Calculated properties

formula  space group  case  functional  remark  result  observed
AgMn2InSe4  I-42m  -  r2SCAN+rVV10  without LO-TO splitting  highest zone-center phonon 225 cm-1  -
Ba3SeS2  Immm  -  r2SCAN+rVV10  -  isochoric specific heat at 298 K 0.261 J/(g K)  -
ScNbO4  Pnc2  holes  r2SCAN + spin-orbit coupling  The holes are so heavy that they may hop rather than move in bands, which the calculation assumes  Seebeck coefficient at 900 K (doping 1e+18 per cm³) 879 μV/K; Seebeck coefficient at 900 K (doping 1e+19 per cm³) 680 μV/K; Seebeck coefficient at 900 K (doping 1e+20 per cm³) 482 μV/K; Seebeck coefficient at 900 K (doping 1e+21 per cm³) 285 μV/K  -
Cs2AgSbCl6 double perovskite  Fm-3m  -  r2SCAN + spin-orbit coupling  -  undoped Seebeck coefficient with scattering by density of states (900 K) -216 μV/K  -
Ag8SF6  R-3  -  r2SCAN + spin-orbit coupling  The undoped crystal's own electrons and holes change the coefficient by 10 μV/K or more up to 10¹⁸ per cm³ at 300 K, up to 10²⁰ at 600 K and up to 10²⁰ at 900 K, and the second set's often at heavier doping and lower temperature too. Those values, of which some even have their sign reversed, hang on the gap, and on giving electrons and holes the same relaxation time. r2SCAN usually makes a gap too narrow. HSE06 gives these bands a gap of 1.08 eV  undoped Seebeck coefficient (300 K) -290 μV/K; undoped Seebeck coefficient (600 K) -173 μV/K; undoped Seebeck coefficient (900 K) -144 μV/K  -
LaIn3  Pm-3m  -  r2SCAN  -  mean phonon frequency (La) 113 cm-1; mean phonon frequency (In) 83 cm-1  -
sulvanite Cu3VS4  P-43m  -  r2SCAN  -  largest shear thickness coupling k2 0.7 %; largest clamped film e31f 0.13 C/m²; largest harvesting figure 0.3 GPa  -
Sr2HfS4  Pbam  electrons  r2SCAN + spin-orbit coupling  -  Seebeck coefficient at 600 K (doping 1e+18 per cm³) -604 μV/K; Seebeck coefficient at 600 K (doping 1e+19 per cm³) -407 μV/K; Seebeck coefficient at 600 K (doping 1e+20 per cm³) -222 μV/K; Seebeck coefficient at 600 K (doping 1e+21 per cm³) -74 μV/K  -
RbLi(BH4)2  Cmc21  -  HSE06  -  electronic permittivity 2.42; refractive index 1.55; birefringence 0.022; reflectance below the gap 0.047; electronic polarisability 9.59 Å³ per formula unit  -
KEuPdO3  C2/m  temp. 300 K  r2SCAN  -  frequency below which heat is carried in 100 nm grains (50%) 64 cm-1; frequency below which heat is carried in 100 nm grains (90%) 193 cm-1  -
Ba2FeRuO6  Fm-3m  temp. 600 K  r2SCAN+U  -  frequency below which heat is carried (50%) 81 cm-1; frequency below which heat is carried (90%) 266 cm-1  -
RbCuO  I4/mmm  -  r2SCAN  without LO-TO splitting  highest zone-center phonon 606 cm-1  -
Zr2Pd2GaSb  I-42d  -  r2SCAN  -  static dielectric constant 22.9  -
Ga2AlAsSe3  Cm  -  r2SCAN  -  powder d 27.7 pm/V; largest d with pump and harmonic polarised alike 42.6 pm/V; Miller ratio 0.110 pm/V  -
C5H6O6U  P21/c  -  r2SCAN+rVV10  without LO-TO splitting  highest zone-center phonon 3134 cm-1  -
Cu2ZrTeSeS  C2/m  -  r2SCAN  -  rms displacement at 298 K (Cu, a) 0.121 Å; rms displacement at 298 K (Cu, b) 0.119 Å; rms displacement at 298 K (Cu, c) 0.121 Å; rms displacement at 298 K (Zr, a) 0.090 Å; rms displacement at 298 K (Zr, b) 0.091 Å; rms displacement at 298 K (Zr, c) 0.098 Å  -
MnZrSe4  C2/m  temp. 600 K  r2SCAN+rVV10  metallic, and in good metals electrons carry most of the heat; the lattice part leaves out scattering by electrons, so may be too high  lattice thermal conductivity (a) 0.93 W/(m K); lattice thermal conductivity (b) 3.4 W/(m K); lattice thermal conductivity (c) 2.1 W/(m K)  -
KSnSb  P63mc  holes  r2SCAN + spin-orbit coupling  The undoped crystal's own electrons and holes change the coefficient by 10 μV/K or more up to 10¹⁸ per cm³ at 600 K and up to 10¹⁹ at 900 K, and the second set's often at heavier doping and lower temperature too. Those values, of which some even have their sign reversed, hang on the gap, and on giving electrons and holes the same relaxation time. r2SCAN usually makes a gap too narrow. HSE06 gives these bands a gap of 0.64 eV  Seebeck coefficient at 600 K (doping 1e+18 per cm³) 345 μV/K; Seebeck coefficient at 600 K (doping 1e+19 per cm³) 271 μV/K; Seebeck coefficient at 600 K (doping 1e+20 per cm³) 119 μV/K  -
Ag2HgSiSe2S2  Fmm2  electrons  HSE06 + spin-orbit coupling  -  highest power factor over relaxation time (with a coefficient of at least 100 microvolt per K, 600 K) 4.6 ×10¹⁰ W/(m K² s); highest power factor over relaxation time (with a coefficient of at least 100 microvolt per K, 900 K) 10 ×10¹⁰ W/(m K² s)  -
ZnTe  Cmcm  -  r2SCAN + spin-orbit coupling  The undoped crystal's own electrons and holes change the coefficient by 10 μV/K or more up to 10²¹ per cm³ at 300 K, up to 10²¹ at 600 K and up to 10²¹ at 900 K, and the second set's often at heavier doping and lower temperature too. Those values hang on the overlap, and on giving electrons and holes the same relaxation time. r2SCAN can close a real gap  undoped conductivity over relaxation time (300 K) 280 ×10¹⁸ per Ω m s; undoped conductivity over relaxation time (600 K) 280 ×10¹⁸ per Ω m s; undoped conductivity over relaxation time (900 K) 280 ×10¹⁸ per Ω m s  -
ikunolite (Bi4S3)  R-3m  -  r2SCAN+rVV10  -  mean phonon frequency 117 cm-1; Debye temperature of the mean phonon frequency 225 K; widest phonon gap 0 cm-1; zero point energy 21.8 meV/atom; isochoric specific heat at 298 K 0.181 J/(g K)  -
SrLa2S2F4  I4/mmm  holes  r2SCAN + spin-orbit coupling  -  Seebeck coefficient at 600 K (doping 1e+18 per cm³) 683 μV/K; Seebeck coefficient at 600 K (doping 1e+19 per cm³) 485 μV/K; Seebeck coefficient at 600 K (doping 1e+20 per cm³) 295 μV/K; Seebeck coefficient at 600 K (doping 1e+21 per cm³) 152 μV/K  -
BaCa(CO3)2  P21/m  holes  r2SCAN + spin-orbit coupling  -  Seebeck coefficient at 300 K (doping 1e+18 per cm³) 649 μV/K; Seebeck coefficient at 300 K (doping 1e+19 per cm³) 451 μV/K; Seebeck coefficient at 300 K (doping 1e+20 per cm³) 256 μV/K; Seebeck coefficient at 300 K (doping 1e+21 per cm³) 82 μV/K  -
Sr2SnS3F2  Pnma  -  r2SCAN  -  volume 21.1 Å³/atom  volume = 20.79 Å³/atom (diffraction)
Mg3WO6  P21/c  holes  r2SCAN + spin-orbit coupling  -  Seebeck coefficient at 900 K (doping 1e+18 per cm³) 860 μV/K; Seebeck coefficient at 900 K (doping 1e+19 per cm³) 662 μV/K; Seebeck coefficient at 900 K (doping 1e+20 per cm³) 464 μV/K; Seebeck coefficient at 900 K (doping 1e+21 per cm³) 268 μV/K  -
GeS2  I-42d  holes  r2SCAN + spin-orbit coupling  -  Seebeck coefficient at 300 K (doping 1e+18 per cm³) 648 μV/K; Seebeck coefficient at 300 K (doping 1e+19 per cm³) 453 μV/K; Seebeck coefficient at 300 K (doping 1e+20 per cm³) 278 μV/K; Seebeck coefficient at 300 K (doping 1e+21 per cm³) 143 μV/K  -
Cu2GaBSe4  I-4  -  r2SCAN  -  elastic constant (C11) 117 GPa; elastic constant (C12) 60.8 GPa; elastic constant (C13) 65.3 GPa; elastic constant (C33) 117 GPa; elastic constant (C44) 52.9 GPa; elastic constant (C66) 52.9 GPa  -
Ni2TiO4  Fd-3m  -  r2SCAN+U  -  rms displacement along one axis at 298 K (Ni) 0.064 Å; rms displacement along one axis at 298 K (Ti) 0.059 Å; rms displacement along one axis at 298 K (O) 0.074 Å  -
α-PbO2-type ZnF2  -  holes  HSE06 + spin-orbit coupling  -  highest power factor over relaxation time (300 K) 52 ×10¹⁰ W/(m K² s); highest power factor over relaxation time (600 K) 62 ×10¹⁰ W/(m K² s); highest power factor over relaxation time (900 K) 63 ×10¹⁰ W/(m K² s)  -
K2ZnTe2  Ibam  -  r2SCAN+rVV10  -  calculated least direct gap 2.51 eV; calculated band gap with spin-orbit coupling 2.10 eV  band gap = 3.0 eV (powder, optical)
Cu2O  Imma  holes  HSE06 + spin-orbit coupling  -  highest power factor over relaxation time (300 K) 13 ×10¹⁰ W/(m K² s); highest power factor over relaxation time (600 K) 41 ×10¹⁰ W/(m K² s); highest power factor over relaxation time (900 K) 68 ×10¹⁰ W/(m K² s)  -
Sr2LaBiO6  R-3  holes  r2SCAN + spin-orbit coupling  -  Seebeck coefficient at 300 K (doping 1e+18 per cm³) 736 μV/K; Seebeck coefficient at 300 K (doping 1e+19 per cm³) 538 μV/K; Seebeck coefficient at 300 K (doping 1e+20 per cm³) 345 μV/K; Seebeck coefficient at 300 K (doping 1e+21 per cm³) 176 μV/K  -